When rhombohedral La4HfN5 (R-3m) is calculated with DFT (r2SCAN), the magnetization M is 0.00 μB/atom.
We ran DFT (r2SCAN) on orthorhombic Y3Ni2Cu9 (Immm) and found that its formation energy from the elements is -0.19 eV per atom.
When NaTaSe2 (R3m) is calculated with r2SCAN+rVV10, the bulk elastic modulus is 75 GPa.
When MnIn11W12O48 (Cmmm) is calculated with r2SCAN+U (remark: the magnetic order is undecided), the maximum atomic magnetic moment μ_max is 3.78 μB, the spontaneous magnetization is 0.22 T and the energy advantage of parallel spin alignment over the best alternative arrangement is 0.0 meV per magnetic atom.
We ran r2SCAN+U on orthorhombic Li2SnV2O6 (Pnma) and found that its magnetization M is 0.00 μB/atom.
We ran DFT (r2SCAN) on cubic antiperovskite Ni3ZnN(100) and found that its Ead of H using r²SCAN is -0.51 eV.
When triclinic CsTh2I5 (P-1) is calculated with r2SCAN+rVV10, the bulk elastic modulus is 17 GPa.
We ran DFT (r2SCAN) on GaAl4P5 (P21) and found that its bulk elastic modulus is 90 GPa.
When rhombohedral Ge31TcTe32 (R3m) is calculated with r2SCAN+rVV10, the magnetization M is 0.00 μB/atom.
We ran r2SCAN+rVV10 on rhombohedral Ba3SnSe3S (R3m) and found that its volume is 33.9 Å³ per atom.
We ran r2SCAN+rVV10 on rhombohedral LiAsTeO6 (R3) and found that its density is 4.96 g/cm^3 and its cohesive energy is 4.11 eV per atom.
When orthorhombic Ba3ZnO4 (Cmm2) is calculated with the RPA on the rivals' mixture (on r2SCAN's orbitals), the RPA energy relative to competing phases is 103 meV per atom.
We ran r2SCAN+U on monoclinic FeVSi2O6 (C2/c) and found that its volume is 10.7 Å³ per atom.
We ran DFT (r2SCAN) on Si39BC39As (Cm) and found that its density is 3.28 g/cm^3 and its cohesive energy is 6.35 eV per atom.
When triclinic GdAg24InAl6F48 (P-1) is calculated with DFT (r2SCAN) (remark: the magnetic order is undecided), the maximum atomic magnetic moment μ_max is 6.83 μB, the spontaneous magnetization is 0.08 T and the energy advantage of parallel spin alignment over the best alternative arrangement is 0.0 meV per magnetic atom.
We ran DFT (r2SCAN) on rhombohedral Mg2Cu3Ga(21-31) (R-3m) and found that its surface energy per unit area is 1.45 J/m^2.
When rhombohedral La2MgSiO6 (R-3) is calculated with DFT (r2SCAN), the formation energy from the elements is -3.44 eV per atom.
When Nb16N17 (Pmm2) is calculated with DFT (r2SCAN), the formation energy from the elements is -1.30 eV per atom.
When tetragonal barium tin tetrafluoride is calculated with DFT (r2SCAN), the magnetization M is 0.00 μB/atom.
When B20 iron monogermanide(110) (P213) is calculated with DFT (r2SCAN), the work function φ is 4.87 eV.
We ran r2SCAN+U on orthorhombic Ca7Cu8NiO16 (Pmm2) and found that its formation energy from the elements is -1.88 eV per atom.
When tetragonal Co5Al4Si(105) (P4/mmm) is calculated with DFT (r2SCAN), the surface energy per unit area is 2.16 J/m^2.
When orthorhombic TaMn2Co3Sb3 (Imm2) is calculated with DFT (r2SCAN), the density is 9.05 g/cm^3, the energy above the lowest-energy combination of other phases is 7 meV per atom, the cohesive energy is 4.23 eV per atom and the density of states at the Fermi level is 0.32 per eV per atom.
Measurements on In0.25Ga0.75N (alloy, wurtzite, P63mc) find a band gap of 2.71 eV (film, spectroscopic ellipsometry). When InGa3N4 (Pmn21) is calculated with hybrid DFT (HSE06), the calculated energy gap is 2.34 eV.